Mn2FeNiB4 (Pmma)
functional: r2SCAN
remark: the magnetic order is undecided
largest local moment: 2.51 μ_B
μ_0M_s: 1.19 T
abs(P(E$_F$)): 22 %
magnetic energy difference ΔE = E$_{other}$ − E$_{FM}$ (lowest-energy other order): 2 meV per magnetic atom

Lu2MnVO6 (P21/c)
functional: r²SCAN+U
largest local moment: 4.04 μ_B
μ_0M_s: 0.63 T
magnetic energy difference ΔE = E$_{other}$ − E$_{FM}$ (lowest-energy other order): 6 meV per magnetic atom

Mn$_3$ZrS$_5$ (Cm, monoclinic)
functional: r²SCAN+rVV10
largest local moment: 4.25 μ_B
μ_0M_s: 0.00 T
magnetic energy difference ΔE = E$_{other}$ − E$_{FM}$ (lowest-energy other order): -176 meV per magnetic atom

ZnFe$_3$N$_4$ (P$\bar{4}$3m, cubic)
functional: r2SCAN
largest local moment: 3.09 μ_B
μ_0M_s: 0.00 T
abs(P(E$_F$)): 0.00 %
magnetic energy difference ΔE = E$_{other}$ − E$_{FM}$ (lowest-energy other order): -330 meV per magnetic atom

Cr$_2$Al (P$\bar{3}$m1, trigonal)
functional: r²SCAN+rVV10
largest local moment: 2.46 μ_B
μ_0M_s: 0.00 T
abs(P(E$_F$)): 0.00 %
magnetic energy difference ΔE = E$_{other}$ − E$_{FM}$ (lowest-energy other order): -286 meV per magnetic atom
experiment: Cr2Al (tetragonal MoSi2 type, I4/mmm): ordered moment 1.06 μB (for Cr, 298 K, powder neutron diffraction)

Ba$_2$SrGe$_2$ (P2$_1$/c, monoclinic)
functional: r2SCAN
remark: the magnetic order is undecided
largest local moment: 0.04 μ_B
μ_0M_s: 0.01 T
abs(P(E$_F$)): 16 %

Li2Mn2GaTe5 (P21)
functional: r2SCAN
largest local moment: 4.33 μ_B
μ_0M_s: 0.34 T
abs(P(E$_F$)): 100 %
magnetic energy difference ΔE = E$_{other}$ − E$_{FM}$ (lowest-energy other order): 16 meV per magnetic atom

CaCdVO$_3$Te (P2$_1$/m, monoclinic)
functional: r2SCAN
remark: the magnetic order is undecided
largest local moment: 0.72 μ_B
μ_0M_s: 0.08 T
magnetic energy difference ΔE = E$_{other}$ − E$_{FM}$ (lowest-energy other order): 0.0 meV per magnetic atom